Computed values

mBJ predicts that SnMgSiGeN4 (Cm) (+2% biaxial strain in the (001) plane, other dimensions held) has a me* of 0.74 m₀.
GGA-PBEsol gives magnesium sulfide (No. 186) ((0001) in-plane biaxial strain of +2%, no out-of-plane cell relaxation) a direction-averaged hole mass mh (harmonic mean) of 0.652 m₀, an E(ε) − E(0) of 7.269 meV per atom and an average in-plane stress (tensile positive) of 2.483 GPa.
r2SCAN meta-GGA predicts that Rh2Sn (Pnma) (+2% uniaxial strain along [010]) has a density of electronic states g(E) within roughly 0.4 eV on either side of the Fermi level of 0.720 states/eV per atom, an E(ε) − E(0) of 2.015 meV per atom and an applied uniaxial stress (σ > 0 for tension) of 2.301 GPa.
MACE-MPA-0+D3(BJ) (machine-learned potential) predicts that 1T-tin diselenide (No. 164) (uniaxial strain ∥ [1-100]: +1%) has a min. optical phonon freq. at Γ (imag. as negative) of 116.2 1/cm.
RPBE predicts that face-centered cubic ruthenium has a C44 of 238.3 GPa, a polycrystalline Poisson's ratio ν (Hill average) of 0.243, a longitudinal sound velocity vl (polycrystalline) of 6.672 km/s, a speed of sound (shear waves, polycrystal) of 3.888 km/s and a Debye temperature ΘD from the average sound velocity of 532.4 K. Experimentally, Ru (P63/mmc) has a longitudinal speed of sound of 6530 m/s, a transverse speed of sound of 3.93 km/s (single crystal, 295 K) and a Debye temperature of 600 K (0 K). Experimentally, Ru (hcp, P63/mmc) has a Poisson's ratio of 0.25.
r2SCAN meta-GGA gives YScAl4N6 (No. 8) ((001) biaxial strain, ε = -1.5%) a me* of 0.46 m₀.
PET-OMat-S (machine-learned potential) gives NbTi2C2Si (No. 187) a Hill shear modulus of 127.2 GPa, a modulus of elasticity (Hill average) of 313.7 GPa, a C11 of 339.4 GPa, a C12 of 102.8 GPa, a C13 of 130.1 GPa and a C33 of 364.1 GPa.
B3PW91 predicts that α-CsPbI3 (Pm-3m) has a calculated E_gap of 1.90 eV.
HSE06@PBE gives Zn2GeSiN4 (No. 4) (uniaxial strain ∥ [100]: -1%) a calculated E_gap of 3.95 eV.
r2SCAN meta-GGA gives InGa3Sb4 (No. 115) (ordered variant in Pmm2) an energy relative to the ordered P-4m2 structure of -0.060 meV per atom.
GGA-PBE gives wurtzite beryllium oxide (No. 186) ((0001) in-plane biaxial strain of +3.6%, no out-of-plane cell relaxation) an E(ε) − E(0) of 27.50 meV per atom and an average in-plane stress (tensile positive) of 16.49 GPa.
GGA-PBE predicts that Hg2ZnSe3 (I-4m2) has a min. optical phonon freq. at Γ (imag. as negative) of -61.81 1/cm.